DFT results

Q: What does r2SCAN meta-GGA give for NaTa7W10Sb2 (sodium tantalum tungsten antimonide) in P4/mmm?
A: The computed electronic band gap is 0.00 eV.

Q: What does r2SCAN+rVV10 give for Bi3In3Se8 in R-3m?
A: The computed electronic band gap is 0.00 eV.

Task: estimate the DD-RSH-CAM with spin-orbit coupling result for HgGa2SnAsP3 in Cm.
Answer: computed electronic band gap 1.07 eV

Task: estimate the HSE06 hybrid DFT result for francium oxide in Fm-3m.
Answer: computed electronic band gap 1.96 eV

Task: estimate the HSE06 hybrid DFT result for RbTl3V2O7 (rubidium thallium vanadium oxide) in P-3m1.
Answer: computed electronic band gap 3.28 eV

Q: What does HSE06 hybrid DFT give for Cr22VReO72 (chromium vanadium rhenium oxide) in Pm?
A: The computed electronic band gap is 1.59 eV.

Task: estimate the HSE06 hybrid DFT result for SrGa2O4 in P21.
Answer: computed electronic band gap 4.81 eV
As measured, SrGa2O4 (phase not stated) has an optical gap of 4.7 eV (optical absorption).

Q: What does r2SCAN meta-GGA give for Ca2ZnTiO5 (calcium zinc titanium oxide) in Ima2?
A: The computed electronic band gap is 2.34 eV.

Task: estimate the HSE06 hybrid DFT result for LiHgZn3InS6 in Pm.
Answer: computed electronic band gap 2.48 eV

Q: What does r2SCAN+rVV10 give for lithium dichromate in P-1?
A: The computed electronic band gap is 2.61 eV.

Q: What does r2SCAN meta-GGA give for platinum(II) sulfate in P42/m?
A: The computed electronic band gap is 2.64 eV.

Task: estimate the HSE06 hybrid DFT result for Ta3O6N in Cc.
Answer: computed electronic band gap 3.06 eV

Task: estimate the r2SCAN meta-GGA result for Hf12PbGe4C6Bi in P-6.
Answer: computed electronic band gap 0.00 eV

Task: estimate the HSE06 hybrid DFT result for zinc metaarsenite in P42/mbc.
Answer: computed electronic band gap 4.20 eV

Q: What does DD-RSH-CAM with spin-orbit coupling give for Bi2CdS4 (bismuth cadmium sulfide) in Fd-3m?
A: The computed electronic band gap is 1.50 eV.

Q: What does r2SCAN meta-GGA give for 2H-CuAlO2 in P63/mmc?
A: The computed electronic band gap is 2.26 eV.

Q: What does HSE06+D3 give for WMoSe4 (tungsten molybdenum selenide) in Pmma?
A: The computed electronic band gap is 1.30 eV.
When Mo0.5W0.5Se2 (monolayer, P63/mmc) is measured, the optical gap is 1.65 eV (monolayer, 12 K, photoluminescence).

Task: estimate the r2SCAN meta-GGA result for magnesium hexafluorozirconate in R-3.
Answer: computed electronic band gap 7.68 eV

Task: estimate the r2SCAN meta-GGA result for Cs4BeAl3Ti3O12(AsO4) in P1.
Answer: computed electronic band gap 4.63 eV

Task: estimate the HSE06 hybrid DFT result for CrGeO5 in Pc.
Answer: computed electronic band gap 2.37 eV

Task: estimate the r2SCAN+rVV10 result for Li2YCuI6 (lithium yttrium copper iodide) in Pmn21.
Answer: computed electronic band gap 2.71 eV

Task: estimate the HSE06 hybrid DFT result for cadmium telluride in Pnnm.
Answer: computed electronic band gap 1.61 eV
Measurements on CdTe (phase not stated) find a band gap of 1.5 eV (unstressed).

Q: What does HSE06 hybrid DFT give for ReN2H in P3m1?
A: The computed electronic band gap is 0.46 eV.

Q: What does HSE06 hybrid DFT give for spinel cadmium indium sulfide?
A: The computed electronic band gap is 2.29 eV.
When CdIn2S4 (Fd-3m) is measured, the band gap is 2.28 eV (300 K, indirect, absorption).

Q: What does HSE06 hybrid DFT give for Cu3Hg3Be3Al2BTe12 in I-4?
A: The computed electronic band gap is 1.29 eV.

Task: estimate the HSE06 hybrid DFT result for LiGa3Te5 (lithium gallium telluride) in P213.
Answer: computed electronic band gap 1.70 eV

Task: estimate the r2SCAN meta-GGA result for Si41C39 in P-4.
Answer: computed electronic band gap 1.41 eV

Task: estimate the HSE06 hybrid DFT result for MgAl6SiAs8 in P-42m.
Answer: computed electronic band gap 2.03 eV

Q: What does an optimally tuned hybrid with spin-orbit coupling give for Ba4Pt2HfTiO12 in R-3m?
A: The computed electronic band gap is 2.99 eV.

Task: estimate the HSE06 hybrid DFT result for KBeAs (potassium beryllium arsenide) in P4/nmm.
Answer: computed electronic band gap 1.69 eV

Q: What does HSE06 hybrid DFT give for Al2Te2Se in Cc?
A: The computed electronic band gap is 2.73 eV.

Task: estimate the evGW0 result for CaSb2Br2 in R-3m.
Answer: computed electronic band gap 2.33 eV